{"formula": "BaCaZnSb2", "sg": "No. 36", "xc": "PBEsol", "E_form [eV atom⁻¹]": -0.88}
{"formula": "ZrTiPdPtSi2", "sg": "No. 24", "xc": "PET-OMat-S (machine-learned potential)", "E_form [eV atom⁻¹]": -0.83}
{"formula": "Sr2ZrNbO6", "sg": "Pm", "case": "on the lattice of Sr2ZrTiO6", "xc": "SevenNet-0 (machine-learned potential)", "softest optical mode frequency at q = 0 (negative if unstable) [cm-1]": 64.01}
{"formula": "KSr2O6I", "sg": "R-3", "xc": "DD-RSH-CAM", "calculated minimum direct energy gap [eV]": 7.490}
{"formula": "WIrTiAl", "sg": "No. 216", "xc": "PBEsol", "average volume per atom [A^3/atom]": 14.8}
{"formula": "open-framework Si (Si24)", "sg": "Cmcm", "case": "+0.5% biaxial strain in the (010) plane", "xc": "SCAN+rVV10", "average volume per atom [A^3/atom]": 21.6, "observed": "unstrained Si (Fd-3m): volume = 20.02 Å³/atom (298 K, diffraction)"}
{"formula": "MoIrGeSi", "sg": "P4mm", "xc": "PBEsol", "calculated electronic band gap [eV]": 0.00}
{"formula": "Ti3CN2", "sg": "P-3m1", "xc": "r²SCAN", "lattice parameter a [Å]": 3.015, "cell length c [Å]": 7.388, "volumetric mass density [g/cm³]": 5.242, "average nearest-neighbor distance [Å]": 2.120}